{"formula": "CoFe2Pd3", "sg": "P2/m", "xc": "DFT (LDA)", "volume per atom [A^3/atom]": 12.6}
{"formula": "Li2O2Sr", "sg": "I41/amd", "xc": "DFT-r2SCAN", "volume per atom [A^3/atom]": 13.7}
{"formula": "Cd6S2SeTe3", "sg": "Cm", "case": "-1% biaxial strain in the (001) plane", "xc": "DFT-r2SCAN", "volume per atom [A^3/atom]": 30.4}
{"formula": "Cd3Ru2Y", "sg": "P6/mmm", "case": "at 5 GPa", "xc": "DFT-r2SCAN", "volume per atom [A^3/atom]": 19.1}
{"formula": "B4Ga2N3P3", "sg": "P3m1", "xc": "DFT-HSE06", "volume per atom [A^3/atom]": 11.0}
{"formula": "Ag6Au", "sg": "R-3m", "case": "at 7.5 GPa", "xc": "DFT-PBEsol", "volume per atom [A^3/atom]": 15.9}
{"formula": "SSiU", "sg": "P4/nmm", "case": "+0.8% biaxial strain in the (001) plane", "xc": "DFT-PBEsol", "volume per atom [A^3/atom]": 18.2, "experimental value": "unstrained SSiU (P4/nmm): volume = 19.59 Å³/atom (diffraction)"}
{"formula": "AsTeU", "sg": "P4/nmm", "xc": "MACE-MPA-0 (machine-learned potential)", "volume per atom [A^3/atom]": 25.0, "experimental value": "volume = 25.36 Å³/atom (diffraction)"}
{"formula": "Ta3Pd2", "sg": "I4/mmm", "case": "+3% biaxial strain in the (100) plane", "xc": "EAM (force field)", "volume per atom [A^3/atom]": 17.5}
{"formula": "platinum silicide (PtSi)", "sg": "P63/mmc", "xc": "DFT-PBEsol", "volume per atom [A^3/atom]": 15.7, "experimental value": "PtSi (Pnma): volume = 14.95 Å³/atom (diffraction)"}
{"formula": "C7H6IN3O4S2", "sg": "P1", "xc": "rVV10", "volume per atom [A^3/atom]": 11.8}
{"formula": "mercury telluride (HgTe)", "sg": "P63/mmc", "case": "at 0.5 GPa", "xc": "HISS", "remark": "doubtful: it relaxed to a cell whose proportions differ from the given one's by over 8%", "volume per atom [A^3/atom]": 35.1, "experimental value": "HgTe (F-43m) at ambient pressure: volume = 33.50 Å³/atom (diffraction)"}
{"formula": "HgS2TeZn2", "sg": "I-4m2", "xc": "DFT-r2SCAN", "volume per atom [A^3/atom]": 24.6}
{"formula": "Bi2GeS2Te2", "sg": "Pmm2", "xc": "r2SCAN+SOC", "volume per atom [A^3/atom]": 31.4}
{"formula": "Co2Fe3Mn6Ni", "sg": "Cm", "case": "+1.5% biaxial strain in the (001) plane", "xc": "MEAM (force field)", "volume per atom [A^3/atom]": 11.9}
{"formula": "Bi6SeTe8", "sg": "P3m1", "xc": "rev-vdW-DF2", "volume per atom [A^3/atom]": 34.0}
{"formula": "antiperovskite GeOSr3", "sg": "Pnma", "case": "-2.4% uniaxial strain along [010]", "xc": "DFT-r2SCAN", "volume per atom [A^3/atom]": 25.5, "experimental value": "unstrained GeOSr3 (Pnma): volume = 25.73 Å³/atom (diffraction)"}
{"formula": "Zr3Pd3Al2Ga", "sg": "Amm2", "xc": "DFT-PBEsol", "volume per atom [A^3/atom]": 17.3}
{"formula": "C2N2S", "sg": "Cmce", "xc": "r2SCAN+D3(BJ)", "volume per atom [A^3/atom]": 19.1, "experimental value": "C2N2S (Pbca): volume = 18.88 Å³/atom (diffraction)"}
{"formula": "In2Sb4SnZn", "sg": "Fmm2", "xc": "DFT-r2SCAN", "volume per atom [A^3/atom]": 33.4}
{"formula": "Mg5S3Te2", "sg": "Immm", "xc": "DFT-r2SCAN", "volume per atom [A^3/atom]": 21.1}
{"formula": "CF-type monocalcium aluminate", "xc": "rigid-ion Morse (force field)", "volume per atom [A^3/atom]": 9.4, "experimental value": "CaAl2O4 (P21/c): volume = 12.73 Å³/atom (diffraction)"}
{"formula": "Li2CdSn", "sg": "F-43m", "xc": "DFT-PBEsol", "volume per atom [A^3/atom]": 18.8}
{"formula": "Al2Cd2O5", "sg": "R3m", "xc": "DFT-r2SCAN", "volume per atom [A^3/atom]": 11.7}
{"formula": "AgPd5", "sg": "C2/m", "xc": "MACE-MPA-0 (machine-learned potential)", "volume per atom [A^3/atom]": 15.9}
{"formula": "Sc3InN4", "sg": "Pm-3m", "case": "+2% biaxial strain in the (001) plane", "xc": "DFT (LDA)", "volume per atom [A^3/atom]": 11.6}
{"formula": "Co2WZn", "sg": "P4/mmm", "xc": "DFT-r2SCAN", "volume per atom [A^3/atom]": 12.1}
{"formula": "Co2IrNb", "sg": "Amm2", "case": "+2% uniaxial strain along [010]", "xc": "DFT-r2SCAN", "volume per atom [A^3/atom]": 13.1}
{"formula": "C2F6Zn", "sg": "P21/c", "case": "at 2 GPa", "xc": "HSE06+D3", "volume per atom [A^3/atom]": 12.1}
{"formula": "CoNiZnO4", "sg": "Imma", "xc": "PET-OMat-S (machine-learned potential)", "volume per atom [A^3/atom]": 10.1}
{"formula": "Cu2Fe4ScTi5", "sg": "I4/mmm", "xc": "MACE-MPA-0 (machine-learned potential)", "volume per atom [A^3/atom]": 13.7}
{"formula": "ordered MgNi5As1.5P0.5", "sg": "C2", "case": "-1.5% biaxial strain in the (010) plane", "xc": "DFT-r2SCAN", "volume per atom [A^3/atom]": 12.8}